DFT results

Formula & Symmetry & Case & Functional & Remark & Result & measured \\
\hline
MoSeTe & P3̄m1, no. 164 & - & HSE06@PBE & - & calculated band gap 0.77 eV & - \\
NbTaC₂ & Pmm2, no. 25 & neutral niobium antisite on the tantalum site (Nb_Ta), 32-atom cell, from the pure elements & DFT (PBEsol) & - & formation energy 0.06 eV & - \\
manganese monogermanide (MnGe) & P2₁3, no. 198 & (001) slab, 9.4 Å film & PET-OMat-S (machine-learned potential) & - & surface energy per unit area 1.26 J/m^2 & - \\
SnCs₂Cl₃I₃ & Fmm2, no. 42 & - & DFT (PBE) & - & calculated band gap 0.85 eV & - \\
Cd₂MgS₃ & Pmn2₁, no. 31 & (100) slab, 4.1 Å film & DFT (PBEsol) & - & surface energy per unit area 0.43 J/m^2 & - \\
Si₃Ge₂Sn & P3m1, no. 156 & arsenic-for-germanium substitution (As_Ge) (site 1 of 2), 12.5% As & revPBE & doubtful & total spin magnetic moment of the cell 0.066 μ_B; max. atomic spin moment m_s 0.002 μ_B & - \\
ZnS & Cm & neutral Zn vacancy (site 1 of 5), 30-atom cell & DFT (PBEsol) & doubtful & total spin magnetic moment of the cell 0.120 μ_B; max. atomic spin moment m_s 0.025 μ_B & - \\
Al₂InScN₄ & P2/m, no. 10 & - & DFT (PBEsol) & - & total (electronic + ionic) dielectric constant 32.4 & - \\
black arsenic & - & sheet, 1 layer & DFT-LDA & - & ionization energy 4.87 eV & - \\
PtPdGeSi & Pmn2₁, no. 31 & - & DFT (r2SCAN) & - & D(E) averaged from about 0.4 eV below to about 0.4 eV above E_F 0.239 states/eV per atom & - \\
Si2SnGeO8 & Cmm2 & neutral Si vacancy (site 1 of 2), 24-atom cell, from the pure elements & DFT (PBEsol) & doubtful & formation energy 13.90 eV & - \\
Pt₃S₂Se₄ & C2/m, no. 12 & - & PBE+D3(BJ) & doubtful & D(E) averaged from about 0.2 eV below to about 0.2 eV above E_F 0.178 states/eV per atom & - \\
titanium dioxide (TiO₂) & Pnma, no. 62 & (010) slab, 7.4 Å film & RPBE+U & - & ionization energy 7.55 eV & TiO2 (anatase, I41/amd): ionisation energy 7.3 eV (valence band maximum relative to vacuum) \\
CoFe & Pm-3m & (110) surface, 5.9 Å film & DFT (PBEsol) & - & magnetization M 2.24 Bohr magnetons per atom & - \\
GeSSe & P3m1, no. 156 & - & PBE+D3(BJ) & - & C44 11.67 GPa; ν (Hill average) 0.253 & - \\
cadmium chloride (CdCl₂) & R3̄m, no. 166 & sheet, 3 layers & HSE06@PBE & - & calculated minimum direct band gap 5.008 eV & bulk CdCl2 (R-3m): band gap 6.4 eV (single crystal, near-normal-incidence reflectance) \\
Ti2AuCu & P4mm & (110) surface, 9.0 Å film & DFT (r2SCAN) & - & electron work function 4.50 eV & - \\
SnCdPbTe₃ & P3m1, no. 156 & (112̄0) slab, 6.6 Å film & AM05 & doubtful: the cell's symmetry or starting geometry may have kept it from a lower structure & electron affinity (EA) 4.12 eV & - \\
Al₃Ga₂InN₆ & Cm, no. 8 & neutral aluminum vacancy (V_Al) (site 2 of 3), 36-atom cell & DFT (r2SCAN) & - & average outward displacement of the defect's nearest neighbors 0.231 Å; maximum change in position of a host atom 0.316 Å & - \\
ZrTa7C8 & I4/mmm & neutral Ta vacancy (site 2 of 3), 32-atom cell & DFT (PBEsol) & - & D(E) averaged from about 0.4 eV below to about 0.4 eV above E_F 0.277 states/eV per atom & - \\
ScAl2N3 & P-3m1 & C substituting for N (next to 1 Al and 4 Sc), 1 in 18 & DFT (PBE) & - & max. atomic spin moment m_s 0.304 μ_B & - \\
HgPb₃SeTe₃ & Amm2, no. 38 & - & DFT (PBEsol) & - & Voigt–Reuss–Hill shear modulus 17.11 GPa; E_Hill 43.34 GPa; ν (Hill average) 0.266; v_L (polycrystal) 2.533 km s⁻¹; polycrystalline transverse sound velocity 1.429 km s⁻¹; Debye temperature Θ_D from the average sound velocity 149.4 K & - \\
Ni₂HfSb & P6₃/mmc, no. 194 & - & WC & - & D(E) averaged from about 0.2 eV below to about 0.2 eV above E_F 0.700 states/eV per atom & - \\
PdTa2S4TeSe & Cm & - & PET-MAD-S 1.6 (machine-learned potential) & doubtful: it includes the strain energy of another functional's geometry & PdTa₂S₄Se₂–PdTa₂S₄Te₂ mixing energy (Cm endmembers as reference) 1.315 meV atom⁻¹ & - \\